MS1 gives Mg6TiO8 (Fm-3m) (+1% uniaxial strain along [001]) a theoretical smallest direct gap of 4.396 eV. HSE06+D3 predicts that CdI2-type HfSe₂ (+3% uniaxial strain along [1-100]) has a theoretical smallest direct gap of 2.019 eV, a hole mass (harmonic mean over directions) of 0.266 m_e, an energy relative to the unstrained cell of 7.325 meV/atom and a uniaxial stress, positive in tension of 3.268 GPa. As measured, unstrained HfSe2 (1T, P-3m1) has a smallest direct gap of 2.02 eV (reflectivity). B3LYP gives chalcopyrite ZnSiAs2 (I-42d) a theoretical smallest direct gap of 2.282 eV. Experiment gives it a smallest direct gap of 2.13 eV (chalcopyrite, 300 K, A transition, pseudodirect material). PBE0 predicts that C₁₈H₁₆Cl₂N₄O₂S₂ (P1̄) has a theoretical smallest direct gap of 4.415 eV. DSH predicts that SrSO (Imm2) has a theoretical smallest direct gap of 4.305 eV. vdW-DF3-opt1 gives B₅N₄P (Imm2) a theoretical smallest direct gap of 0.548 eV. rev-vdW-DF2 gives PtSn₄S₈Se₂ (P3m1) a theoretical smallest direct gap of 1.041 eV. HSE06 hybrid DFT predicts that Pb₂GeMgTe₄ (Cmmm) has a theoretical smallest direct gap of 1.053 eV. HSE06 hybrid DFT gives Cd₄Zn₄Se₇Te (P3m1) a theoretical smallest direct gap of 0.763 eV. EV93 gives Te2Se (R3m) (at 0.5 GPa) a theoretical smallest direct gap of 0.863 eV. r2SCAN meta-GGA gives Mg₂Cd₂ZnSe₅ (R3m) a theoretical smallest direct gap of 1.028 eV. MS1 predicts that Cs2Cu2ZrTe4 (C222) (-0.75% biaxial strain in the (001) plane) has a theoretical smallest direct gap of 1.847 eV. HSE06 hybrid DFT predicts that ZrV₂Te₄ (Cm) has a theoretical smallest direct gap of 0.395 eV and a largest spin moment on one atom of 2.551 μB. TASK gives HfZr₂TiO₈ (C222) (+3% biaxial strain in the (010) plane) a theoretical smallest direct gap of 3.637 eV. HSE06 hybrid DFT gives 2H-BaNiO₃ (P6₃/mmc) (-1% biaxial strain in the (11-20) plane) a theoretical smallest direct gap of 3.239 eV, an energy relative to the unstrained cell of 2.121 meV/atom and a mean in-plane stress, positive in tension of -2.372 GPa. DFT (PBEsol) predicts that NaCaIrH₆ (P4/nmm) (-0.8% biaxial strain in the (001) plane) has a theoretical smallest direct gap of 3.305 eV.